Computed values

Task: estimate the r2SCAN result for zircon-type VYbO4.
Answer: energy of formation -3.08 eV/atom

Q: What does PBE+D3 give for 2-MnP4 in P-1?
A: The spin moment of Mn is 0.00 μB.

Measurements on UB2 (P6/mmm) find a volume of 11.28 Å³/atom (diffraction).
Q: What does revPBE give for UB2 in P6/mmm?
A: The volume is 11.2 Å³/atom.

Experimentally, InSe (R3m) has a = 4 Å (rhombohedral, X-ray diffraction).
Task: estimate the vdW-DF2 result for γ-InSe in R3m.
Answer: lattice constant a 4.253 Å and lattice constant c 25.885 Å

Measurements on Ag2GeS3 (Cmc21) find a band gap of 1.98 eV (optical absorption edge).
Task: estimate the r2SCAN with independent particles and HSE06's gap, where absorption reaches 1 per μm result for Ag2GeS3 in Cmc2_1 (on the r2SCAN structure) (remark: by direct transitions alone, 0.19 eV above the indirect gap).
Answer: calculated optical gap 1.82 eV

When GeI2 (P-3m1) is measured, the band gap is 2.59 eV (optical measurement).
Q: What does HSE06 give for 1T-GeI2?
A: The calculated least direct gap is 2.95 eV.

Experiment gives BiTlTe2 (R-3m) a = 4.526, c = 23.116 Å (CsCl2I type).
Task: estimate the LAK result for BiTlTe2 in R-3m.
Answer: lattice constant a 4.679 Å and lattice constant c 24.655 Å

As measured, LaOBr (P4/nmm) has an optical gap of 5.35 eV (powder, diffuse reflectance edge).
Q: What does DD-RSH-CAM with spin-orbit coupling give for LaOBr in P4/nmm (on the r2SCAN structure)?
A: The calculated band gap is 6.24 eV.

In experiments on TlCl (Pm-3m), the volume is 29.68 Å³/atom (diffraction).
Q: What does rev-vdW-DF2 give for TlCl in Pm-3m?
A: The volume is 28.0 Å³/atom.

In experiments on CdLi2GeS4 (Pmn21), the band gap is 3.15 eV.
Q: What does PBEsol give for CdLi2GeS4 in Pmn2_1?
A: The calculated least direct gap is 2.28 eV.

Experimentally, BaSe (Fm-3m) has an electronic permittivity of 4.97 (rock-salt).
Q: What does r2SCAN give for rocksalt BaSe in Fm-3m?
A: The electronic permittivity is 4.75.

Task: estimate the r2SCAN result for Cs2W3O9(TeO3) in P63 (remark: of the electrons alone, at long wavelengths).
Answer: refractive index 2.02 and birefringence 0.160

Measurements on CsCl (Pm-3m) find a static permittivity of 7.2 (infrared reflectivity oscillator fit).
Task: estimate the PBE result for alpha-CsCl in Pm-3m.
Answer: static permittivity 10.3

In the lab, Au2Er (I4/mmm) shows a = 3.665, c = 8.932 Å (CaC2 type).
Q: What does optB88-vdW give for Au2Er in I4/mmm?
A: The lattice constant a is 3.708 Å and the lattice constant c is 8.992 Å.

Q: What does rev-vdW-DF2 give for filled skutterudite CeFe4P12 in Im-3?
A: The spin moment of Ce is 0.00 μB.

Task: estimate the MS2 result for AlSrLiF6 in P-31c.
Answer: energy of formation -3.58 eV/atom